Simulation summary

PBE run on spinel Hf3N4 finished: Voigt-Reuss-Hill Poisson ratio ν_VRH = 0.307, longitudinal wave velocity of the polycrystalline aggregate = 5.709 km s⁻¹, S-wave velocity of the polycrystalline material = 3.015 km s⁻¹, Debye temperature (elastic) = 422.4 K
PBE run on YZn (space group Pm-3m), on the lattice of LaZn finished: Voigt-Reuss-Hill Poisson ratio ν_VRH = 0.196, longitudinal wave velocity of the polycrystalline aggregate = 3.700 km s⁻¹, S-wave velocity of the polycrystalline material = 2.276 km s⁻¹, Debye temperature (elastic) = 250.6 K; vs expt.: YZn (Pm-3m): Debye temperature 307 K (from the elastic constants, on a single crystal)
GFN1-xTB (tight binding) run on Si7Ge (space group P-43m) finished: Voigt-Reuss-Hill Poisson ratio ν_VRH = 0.269, Vickers hardness (empirical model) = 6.754 GPa, longitudinal wave velocity of the polycrystalline aggregate = 7.515 km s⁻¹, S-wave velocity of the polycrystalline material = 4.223 km s⁻¹, Debye temperature (elastic) = 497.2 K
PBE run on CdSe (space group Fm-3m) finished: Voigt-Reuss-Hill Poisson ratio ν_VRH = 0.307, longitudinal wave velocity of the polycrystalline aggregate = 3.792 km s⁻¹, S-wave velocity of the polycrystalline material = 2.001 km s⁻¹, Debye temperature (elastic) = 231.8 K; vs expt.: CdSe (P63mc): Poisson's ratio 0.37, longitudinal speed of sound 3.86 km/s (300 K), transverse speed of sound 1.54 km/s (single crystal, 300 K, piezoelectrically active shear mode), Debye temperature 180 K
PBEsol run on perovskite CsCdF3 finished: Voigt-Reuss-Hill Poisson ratio ν_VRH = 0.318, longitudinal wave velocity of the polycrystalline aggregate = 4.187 km s⁻¹, S-wave velocity of the polycrystalline material = 2.163 km s⁻¹, Debye temperature (elastic) = 276.5 K; vs expt.: Poisson's ratio 0.307 (cubic perovskite, 298 K, Hill average of single-crystal elastic constants, ultrasonic pulse), longitudinal speed of sound 4.226 km/s (cubic perovskite, 298 K, Hill average of single-crystal elastic constants, ultrasonic pulse), Debye temperature 284.2 K (perovskite (cubic), 298 K, from elastic constants, from room-temperature elastic constants, Hill average)
LDA run on half-Heusler ScNiBi finished: Voigt-Reuss-Hill Poisson ratio ν_VRH = 0.268, longitudinal wave velocity of the polycrystalline aggregate = 4.590 km s⁻¹, S-wave velocity of the polycrystalline material = 2.585 km s⁻¹, Debye temperature (elastic) = 320.7 K
rev-vdW-DF2 run on BSb (space group F-43m) finished: Voigt-Reuss-Hill Poisson ratio ν_VRH = 0.161, Vickers hardness (empirical model) = 12.74 GPa, longitudinal wave velocity of the polycrystalline aggregate = 5.917 km s⁻¹, S-wave velocity of the polycrystalline material = 3.762 km s⁻¹, Debye temperature (elastic) = 465.9 K
PBEsol run on cubic BaZrO3 (space group Pm-3m) finished: Voigt-Reuss-Hill Poisson ratio ν_VRH = 0.242, longitudinal wave velocity of the polycrystalline aggregate = 6.916 km s⁻¹, S-wave velocity of the polycrystalline material = 4.035 km s⁻¹, Debye temperature (elastic) = 541.4 K; vs expt.: Poisson's ratio 0.237 (polycrystal, 96% dense, 298 K), Debye temperature 544 K (from elastic constants, ultrasonic pulse echo)
LDA run on Li2InCd (space group Fm-3m), at 2 GPa finished: Voigt-Reuss-Hill Poisson ratio ν_VRH = 0.248, longitudinal wave velocity of the polycrystalline aggregate = 4.062 km s⁻¹, S-wave velocity of the polycrystalline material = 2.350 km s⁻¹, Debye temperature (elastic) = 306.8 K
PBEsol run on Cs3Bi (space group Fm-3m) finished: Voigt-Reuss-Hill Poisson ratio ν_VRH = 0.291
PBEsol run on SrPbTi2O6 (space group Fm-3m) finished: Voigt-Reuss-Hill Poisson ratio ν_VRH = 0.260, longitudinal wave velocity of the polycrystalline aggregate = 6.996 km s⁻¹, S-wave velocity of the polycrystalline material = 3.983 km s⁻¹, Debye temperature (elastic) = 576.8 K
PBEsol run on PbTiO3 (space group Pm-3m), on the lattice of BaTiO3 finished: Voigt-Reuss-Hill Poisson ratio ν_VRH = 0.265, longitudinal wave velocity of the polycrystalline aggregate = 5.785 km s⁻¹, S-wave velocity of the polycrystalline material = 3.271 km s⁻¹, Debye temperature (elastic) = 465.0 K; vs expt.: unstrained PbTiO3 (phase not stated): Poisson's ratio 0.2 (approximate, ceramic with PbTiO3 main phase); unstrained PbTiO3 (P4mm): Debye temperature 337 K (polycrystal, calorimetric, specific heat)
r²SCAN run on A15 Mo3Ge finished: Voigt-Reuss-Hill Poisson ratio ν_VRH = 0.282, longitudinal wave velocity of the polycrystalline aggregate = 6.524 km s⁻¹, S-wave velocity of the polycrystalline material = 3.595 km s⁻¹, Debye temperature (elastic) = 483.7 K; vs expt.: Debye temperature 510 K (polycrystal, calorimetric, low-temperature specific heat)
r²SCAN run on Ag3NbS4 (space group P-43m) finished: Voigt-Reuss-Hill Poisson ratio ν_VRH = 0.301, longitudinal wave velocity of the polycrystalline aggregate = 3.160 km s⁻¹, S-wave velocity of the polycrystalline material = 1.687 km s⁻¹, Debye temperature (elastic) = 185.7 K
PBEsol run on TiTaAl2 (space group Pmmm) finished: Voigt-Reuss-Hill Poisson ratio ν_VRH = 0.284, longitudinal wave velocity of the polycrystalline aggregate = 5.719 km s⁻¹, S-wave velocity of the polycrystalline material = 3.139 km s⁻¹, Debye temperature (elastic) = 413.1 K
WC run on diamond cubic Si (space group Fd-3m) finished: Voigt-Reuss-Hill Poisson ratio ν_VRH = 0.231, Vickers hardness (empirical model) = 9.292 GPa, longitudinal wave velocity of the polycrystalline aggregate = 8.711 km s⁻¹, S-wave velocity of the polycrystalline material = 5.149 km s⁻¹, Debye temperature (elastic) = 624.7 K; vs expt.: Poisson's ratio 0.28 (cubic), Knoop hardness 1150 kgf/mm² (diamond, 300 K), longitudinal speed of sound 8430 m/s, transverse speed of sound 5.34 km/s, Debye temperature 645 K (compiled low-temperature limit)